{"compound": "ZrMoN2", "space_group": "P-6m2", "method": "r²SCAN", "DOS near E_F (about ±0.2 eV) [states/eV per atom]": 0.353, "mean carrier speed at the Fermi energy [10⁵ m/s]": 2.546}
{"compound": "Ge2SbGaTe5", "space_group": "P3m1", "system": "Mg dopant on a Ga site (Mg_{Ga}), 1 in 4", "method": "rev-vdW-DF2", "substitutional energy [eV]": -1.1}
{"compound": "Al2PAs", "space_group": "P-3m1", "system": "Be dopant on an Al site (Be_{Al}) (site 2 of 5), 1 in 24", "method": "GGA-PBE", "DOS near E_F (about ±0.4 eV) [states/eV per atom]": 0.223}
{"compound": "KSbS2(001)", "space_group": "C2/c", "system": "5.9 Å film", "method": "r²SCAN", "CBM depth below vacuum [eV]": 3.3}
{"compound": "W4SSe7", "space_group": "P3m1", "system": "neutral vacancy on the Se sublattice (V_{Se}) (site 4 of 7), 36-atom cell, from the pure elements", "method": "PBE+D3(BJ)", "ΔE_f [eV]": 3.1}
{"compound": "CdAs(010)", "space_group": "Pbca", "system": "7.8 Å film", "method": "GGA-PBEsol", "average nearest-neighbor distance ⟨d_NN⟩ [Å]": 2.551, "film thickness measured between the outermost atomic centers [Å]": 5.486, "shortest interatomic contact [Å]": 2.478}
{"compound": "1T-PtSe2", "method": "MS2", "remark": "doubtful: it includes the strain energy of another functional's geometry", "enthalpy of formation [eV/atom]": -0.3}
{"compound": "Cs3SbAsI9", "space_group": "P3m1", "method": "GGA-PBE", "remark": "doubtful", "directionally averaged hole effective mass (harmonic mean) [m0]": 1.423}
{"compound": "IrCoGeSi", "space_group": "P21", "method": "GGA-PBEsol", "remark": "doubtful", "G_Hill [GPa]": 77.04, "aggregate Young's modulus Y (VRH) [GPa]": 207.5, "Poisson's ratio (Voigt–Reuss–Hill average)": 0.347, "longitudinal wave velocity of the polycrystalline aggregate [km/s]": 5.326, "S-wave velocity of the polycrystalline material [km/s]": 2.580, "Debye temperature derived from elastic moduli [K]": 370.8}
{"compound": "FeNi2Br6", "space_group": "C2/m", "system": "isolated sheet, 1 layer", "method": "GGA-PBEsol", "largest atomic spin magnetic moment [μ_B]": 3.537}
{"compound": "Zr3RuW2Si3", "space_group": "Amm2", "system": "(010) surface, 12.2 Å film", "method": "GGA-PBE", "electron work function [eV]": 3.9}
{"compound": "NbW", "space_group": "Cmmm", "system": "neutral Nb vacancy, 32-atom cell, W-rich", "method": "GGA-PBE", "ΔE_f [eV]": 3.5}
{"compound": "wurtzite MgTe", "system": "neutral vacancy on the Mg sublattice (V_{Mg}), 36-atom cell, Te-rich", "method": "r²SCAN", "ΔE_f [eV]": 2.4}
{"compound": "HfZrN2(110)", "space_group": "P4/mmm", "system": "4.6 Å film", "method": "GGA-PBE", "electron work function [eV]": 2.9}
{"compound": "Pb3S2Se", "space_group": "I4/mmm", "method": "GGA-PBEsol", "cell volume per atom [Å³ per atom]": 27}
{"compound": "Ga2AsSb(11-20)", "space_group": "P3m1", "system": "8.4 Å film", "method": "GGA-PBE", "ionization potential [eV]": 4.9}
{"compound": "FeB", "space_group": "Pnma", "method": "GGA-PBEsol", "lattice constant a [Å]": 5.318, "lattice parameter b [Å]": 2.939, "lattice constant c [Å]": 3.958, "density [g cm⁻³]": 7.156, "average nearest-neighbor distance ⟨d_NN⟩ [Å]": 1.955, "shortest interatomic contact [Å]": 1.793, "experimental value": "a = 5.505 Å (powder XRD, on the paper's own axes), density = 6.75 g/cm³"}
{"compound": "Mo4SSe3Te4", "space_group": "Pm", "system": "neutral vacancy on the Se sublattice (V_{Se}) (site 3 of 3), 24-atom cell", "method": "r²SCAN+rVV10", "average outward movement of the atoms coordinating the defect site [Å]": -0.029, "largest displacement magnitude among host-lattice atoms [Å]": 0.073}
{"compound": "karrooite (MgTi2O5)", "method": "GGA-PBE", "cell volume per atom [Å³ per atom]": 12, "experimental value": "volume = 11.37 Å³/atom (diffraction)"}
{"compound": "6H-ZnS(10-10)", "space_group": "P63mc", "system": "7.5 Å film", "method": "GGA-PBEsol", "ionization potential [eV]": 5.1, "experimental value": "ZnS (phase not stated): ionisation energy = 7.5 eV (photothreshold)"}
{"compound": "Li3NbTeS3", "space_group": "R3m", "method": "GGA-PBE", "CBM effective mass [m0]": 1.72}
{"compound": "Re2WO9", "space_group": "P-3m1", "method": "r²SCAN", "enthalpy of formation [eV/atom]": -1.9}
{"compound": "CoNiCu", "space_group": "P3m1", "method": "GGA-PBE", "DOS near E_F (about ±0.4 eV) [states/eV per atom]": 1.099, "DOS spin polarization near E_F [%]": -65.35, "largest atomic spin magnetic moment [μ_B]": 1.654}
{"compound": "Mn2Al5(100)", "space_group": "P4/mbm", "system": "8.8 Å film", "method": "GGA-PBEsol", "remark": "doubtful: it includes the strain energy of another functional's geometry", "surface energy σ [J/m²]": 1.8}
{"compound": "Te5Se(100)", "space_group": "P2", "system": "11.6 Å film", "method": "rSCAN", "ionization potential [eV]": 5.3}
{"compound": "ReO3", "space_group": "P6322", "system": "vanadium dopant on a Re site, under +1.5% of biaxial strain in the (0001) plane, 1 in 6", "method": "GGA-PBEsol", "substitutional energy [eV]": -1.5}
{"compound": "TiCl4", "space_group": "P2/c", "method": "LDA", "cell volume per atom [Å³ per atom]": 22, "experimental value": "TiCl4 (P21/c): volume = 29.62 Å³/atom (150 K, diffraction)"}
{"compound": "MoVS4", "space_group": "P-6m2", "system": "neutral vacancy on the S sublattice (v_{S}) (next to 3 V), 24-atom cell", "method": "rev-vdW-DF2", "DOS near E_F (about ±0.4 eV) [states/eV per atom]": 0.246, "total magnetic moment per cell [μ_B]": 0.001, "largest atomic spin magnetic moment [μ_B]": 0.000}
{"compound": "Ba2Sn2Hf3ZrO12", "space_group": "Cm", "method": "GGA-PBEsol", "mean bond length at the Zr site for 6-fold coordination [Å]": 2.099, "mean bond length at the Hf site for 6-fold coordination [Å]": 2.081}
{"compound": "Zn4SeS3", "space_group": "P-43m", "method": "rev-vdW-DF2", "cell volume per atom [Å³ per atom]": 21}
{"compound": "CoCuAl2(110)", "space_group": "P4/mmm", "system": "12.2 Å film", "method": "GGA-PBEsol", "remark": "doubtful: it includes the strain energy of another functional's geometry", "surface energy σ [J/m²]": 1.8}
{"compound": "YPtBi", "space_group": "F-43m", "system": "Sb dopant on a Bi site (Sb_{Bi}), 1 in 8", "method": "SCAN", "remark": "doubtful: it includes the strain energy of another functional's geometry", "substitutional energy [eV]": -0.6}